Calculated properties

| Formula | Symmetry | Method | Remark | E_f [eV atom⁻¹] | measured |
|---|---|---|---|---|---|
| RbNa2AuO2 | Pnnm | HSE06 hybrid DFT | - | -1.0 | - |
| LaInSiGe | P3m1 | MACE-MPA-0 (machine-learned potential) | - | -0.4 | - |
| ZrNiCuZn | F-43m | PET-OMat-S (machine-learned potential) | - | -0.3 | - |
| W8AlGa3 | Immm | r2SCAN meta-GGA | - | 0.1 | - |
| ordered GaAlTe1.5S1.5 | Cm | HSE06+D3(BJ) | - | -0.7 | - |
| Nb2VC3 | P-3m1 | r2SCAN meta-GGA | - | -0.6 | - |
| TaNb2W3 | P4/mmm | RPA@r2SCAN | - | 0.0 | - |
| Ga3PSb2 | P3m1 | HSE06 hybrid DFT | - | -0.3 | - |
| Mg4LaZn3 | P4/mmm | DFT (PBEsol) | - | -0.1 | - |
| CsBiIn2Br6 | R3 | r2SCAN+SOC | - | -1.1 | - |
| EuAg3Ga | I4mm | r2SCAN meta-GGA | - | -0.2 | - |
| CoCuTi2 | Imm2 | MACE-MPA-0 (machine-learned potential) | - | -0.1 | - |
| ordered K0.5Na0.5AgTe | P-3m1 | PBEsol+D3 | doubtful: it includes the strain energy of another functional's geometry | -0.5 | - |
| Sr2OsH6 | Fm-3m | DFT-LDA | - | -0.7 | - |
| CuS2Cl | C222_1 | SevenNet-0+D3(BJ) (machine-learned potential) | - | -0.3 | - |
| SnGeSi6 | Cm | r2SCAN+SOC | - | 0.1 | - |
| BaNiSi2 | R3m | HSE06 hybrid DFT | - | -0.5 | - |
| LaY3O8 | Cm | DFT (PBEsol) | - | -3.0 | - |
| Nb5Zn | Cmmm | HSE06 hybrid DFT | - | 0.0 | - |
| ZnAl2SiN4 | Pm | DFT-LDA | - | -1.3 | - |
| TaNbCSn | P-3m1 | PET-MAD-S 1.6 (machine-learned potential) | - | -0.5 | - |
| copper zinc tin selenide (Cu2ZnSnSe4) | I-42m | r2SCAN meta-GGA | - | -0.5 | Cu2ZnSnSe4 (I-4): formation enthalpy = -392 kJ/mol, or -0.5079 eV/atom (calorimetry of direct synthesis from the elements) |
| ZrSn2Te6 | P-31m | HSE06 hybrid DFT | doubtful: it includes the strain energy of another functional's geometry | -0.3 | - |
| BaScGaTe4 | P-42m | LAK | doubtful: it includes the strain energy of another functional's geometry | -1.1 | - |